compound	space group	system	lab value	functional	remark	result
rhombohedral Al4Cr3C6	R-3m, no. 166	-	-	PET-OMat-S (machine-learned potential)	-	arithmetic mean of the Voigt and Reuss shear moduli 97.29 GPa; Young's modulus E in the Hill approximation 247.2 GPa; elastic constant C11 319.6 GPa; elastic constant C12 169.8 GPa; elastic constant C13 91.08 GPa; elastic constant C33 288.9 GPa
monoclinic HgPb2Sn	Cm, no. 8	at 1.5 GPa	-	r2SCAN	-	DOS at EF 0.484 states/eV per atom; avg. Fermi velocity vF 10.60 10⁵ m/s
trigonal InGaN2	P3m1, no. 156	+1% uniaxial strain along [0001], other dimensions held	In0.5Ga0.5N (alloy, wurtzite, P63mc): band gap 1.75 eV (film, 295 K, optical absorption)	GLLB-SC	-	computed minimum vertical band gap 0.845 eV
rock-salt tin arsenide	-	-	-	PBEsol	-	elastic constant C44 23.15 GPa
orthorhombic CaMgF4	Cmmm, no. 65	+3.6% uniaxial strain along [100]	-	LDA	-	computed minimum vertical band gap 6.529 eV
orthorhombic MgCuPCl	Pmm2, no. 25	-	-	PBE	-	electronic density of states near the Fermi level (within about 0.2 eV) 0.256 states/eV per atom; avg. Fermi velocity vF 4.696 10⁵ m/s
trigonal CuInO2 (copper indium oxide)	P3m1, no. 156	+2% uniaxial strain along [0001]	unstrained CuInO2 (R-3m): volume 13.60 Å³/atom (diffraction)	PBEsol	-	cell volume per atom 14 Å^3/atom
HgAs2O6	P-31m	+1.5% biaxial strain in the (0001) plane	unstrained HgAs2O6 (P-31m): volume 11.28 Å³/atom (293 K, diffraction)	PBE	-	cell volume per atom 12 Å^3/atom
rhombohedral AlIn3O6	R-3, no. 148	-	-	LDA	-	cell volume per atom 11 Å^3/atom
lanthanum hafnate pyrochlore	-	-	-	PBEsol	-	hole effective mass (harmonic mean over directions) 0.735 m_e
Y3InAlN5	Cm	-	-	mBJ	-	hole effective mass (harmonic mean over directions) 1.065 m_e
trigonal CSn5	P3m1, no. 156	-	-	AM05+SOC	-	computed Eg 0.0 eV
tetragonal Sr8Sb4OH2	I4/mmm, no. 139	-	-	PBEsol	doubtful	electron effective mass m* 0.20 m_e
cubic cadmium sulfide	F-43m, no. 216	-0.5% biaxial strain in the (001) plane	-	r2SCAN+D3(BJ)	-	strain energy 0.195 meV per atom; average in-plane stress (tensile positive) -0.226 GPa
As2Se3 (arsenic triselenide)	-	isolated sheet	-	PBEsol	-	electron affinity 4.6 eV
tetragonal GaAlP2	P-4m2, no. 115	-0.8% biaxial strain in the (100) plane	-	LDA	doubtful	electron effective mass m* 0.28 m_e